Compound & Symmetry & System & observed & Theory & Remark & Result \\
\hline
Fe6ZnGe & P4/mmm & - & - & SevenNet-0 (machine-learned potential) & without LO-TO splitting & highest optical phonon frequency at Γ 227 cm-1 \\
MgGa2GeN4 & No. 121 & - & - & HSE06 & without LO-TO splitting & highest optical phonon frequency at Γ 745 cm-1 \\
TiZrCrMo3 & No. 160 & - & - & HSE06 & - & formation enthalpy 0.15 eV atom⁻¹ \\
CaRuPtSi2 & I-4m2 & - & - & r2SCAN & - & phonon contribution to the basal-plane electrical resistivity at 300 K 13.93 μΩ·cm; c-axis electron-phonon resistivity at 300 K 9.728 μΩ·cm; λ 0.214; electronic mean free path ℓ at 300 K 14.45 nm \\
AlBAsSb & No. 160 & P = 2 GPa & - & r2SCAN & - & density ρ 5.186 g cm⁻³; nearest-neighbor distance averaged over all atoms 2.224 angstrom; distance from antimony to the closest atom in its first coordination shell 2.335 angstrom; maximum first-shell bond length around antimony 3.198 angstrom; relative change in volume ΔV/V_0 -11.74 % \\
Ba2La2Ag2SeS5 & Cm & on the lattice of Sr2La2Ag2SeS5 & - & r2SCAN+D4 & - & theoretical smallest direct gap 1.357 eV \\
ScCo2NiC & No. 123 & - & - & HSE06 & - & N(E) within ~0.4 eV of E_F 0.276 states/eV per atom \\
CdSn2O5 & Cmcm & - & - & PBEsol & doubtful & orientationally averaged effective hole mass (harmonic average) 1.259 m_e \\
SrMgBiH & No. 129 & - & - & HSE06 & - & average volume per atom 24.1 Å^3/atom \\
GeSbS3 & No. 148 & - & - & r2SCAN+D3(BJ) & - & theoretical smallest direct gap 0.819 eV \\
PdPtCl6 & No. 148 & - & - & r2SCAN+rVV10+SOC & - & average volume per atom 21.0 Å^3/atom \\
MgP2O6 & C2/m & - & - & SevenNet-l3i5 (machine-learned potential) & - & minimum optical phonon frequency ω_min at the Γ point (imaginary modes negative) -454.0 cm-1 \\
ZnCd3Sb8 & P1 & - & - & PBEsol & - & Γ-point frequency of the computational cell's topmost phonon branch 195.2 cm-1; enthalpy of mixing ΔH_mix from the Pna21 end members ZnSb2 and CdSb2 4.661 meV/atom \\
4H-SnS2 & - & [1-100]–[11-20] shear strain: +0.75% & unstrained SnS2 (P-3m1): highest zone-centre phonon 339 cm⁻¹ (single crystal, room-temperature far-infrared reflectivity) & optB88-vdW & without LO-TO splitting & highest optical phonon frequency at Γ 334 cm-1 \\
FeCo3Mn4 & No. 229 & - & - & r2SCAN & doubtful & average volume per atom 11.8 Å^3/atom \\
LiBSnO4 & No. 82 & - & - & MACE-MPA-0+D3(BJ) (machine-learned potential) & - & bulk elastic modulus 80 GPa \\
Li5AgCu4 & Cmmm & -2.25% uniaxial strain along [100], other dimensions held & - & HSE12 & doubtful & E_strained − E_unstrained 1.871 meV/atom \\
YRhIn2 & No. 63 & under biaxial strain of +1.6% in the (100) plane & - & PBEsol & without LO-TO splitting & highest optical phonon frequency at Γ 183 cm-1 \\
NaAgF2 & No. 12 & - & - & PBEsol & - & average volume per atom 15.1 Å^3/atom \\
Ag5Cu & No. 123 & - & - & r2SCAN & - & formation enthalpy 0.04 eV atom⁻¹ \\
half-Heusler TiIrSb & - & P = 2 GPa & - & SevenNet-0 (machine-learned potential) & without LO-TO splitting & highest optical phonon frequency at Γ 187 cm-1 \\
Cu2ZnBr4 & No. 111 & P = 1.5 GPa & - & PBEsol+D3(BJ)-ATM & without LO-TO splitting & highest optical phonon frequency at Γ 228 cm-1 \\
LaAuS2 & No. 51 & - & - & HISS & without LO-TO splitting & highest optical phonon frequency at Γ 355 cm-1 \\
MgScPt & No. 63 & under biaxial strain of -1.5% in the (001) plane & - & r2SCAN+SOC & - & N(E) within ~0.2 eV of E_F 0.565 states/eV per atom; E_strained − E_unstrained 4.781 meV/atom; mean in-plane stress (negative in compression) -2.814 GPa \\